At the r2SCAN+D3(BJ) level, TiPt2S5Se (space group P3m1) (-1% biaxial strain in the (0001) plane) shows a volume of 19.3 Å³/atom.
According to PET-OMat-S (machine-learned potential), orthorhombic Hf4Fe3Co (space group Pmmm, No. 47) has a volume of 15.5 Å³/atom.
At the DFT (PBEsol) level, triclinic NaNbI5Cl (space group P1, No. 1) shows a volume of 35.8 Å³/atom.
At the DFT (PBEsol) level, D019 WCo3 (space group P63/mmc, No. 194) (ε_biax = -1.2% in the (0001) plane) shows a volume of 11.0 Å³/atom. As measured, unstrained WCo3 (P63/mmc) has a volume of 11.69 Å³/atom (diffraction).
At the r2SCAN meta-GGA level, orthorhombic Nb6MoOs (space group Pmmm, No. 47) shows a volume of 17.1 Å³/atom.
At the r2SCAN meta-GGA level, CsInCl3 (space group Pm-3m) shows a volume of 31.6 Å³/atom.
At the r2SCAN meta-GGA level, tetragonal TaGe2 (tantalum digermanide) (space group P4/nmm, No. 129) shows a volume of 16.9 Å³/atom. Measurements on TaGe2 (P6222) find a volume of 15.79 Å³/atom (diffraction).
At the DFT (PBEsol) level, trigonal MgHg3Se3Te (space group P3m1, No. 156) (ε_biax = -3% in the (11-20) plane) shows a volume of 28.9 Å³/atom.
According to DFT (PBEsol), tetragonal Hg2Y3 (space group P4/mmm, No. 123) (external pressure of 6 GPa) has a volume of 23.9 Å³/atom.
According to PET-OMAD-S (machine-learned potential), trigonal MgCd5S3Te3 (space group P3m1, No. 156) has a volume of 29.0 Å³/atom.
According to MS1, cubic Hf4GaO8 (space group F-43m, No. 216) has a volume of 14.9 Å³/atom.
According to PET-OMAD-S (machine-learned potential), tetragonal Y2Sc2Ge2N (space group I4/mmm, No. 139) has a volume of 19.4 Å³/atom.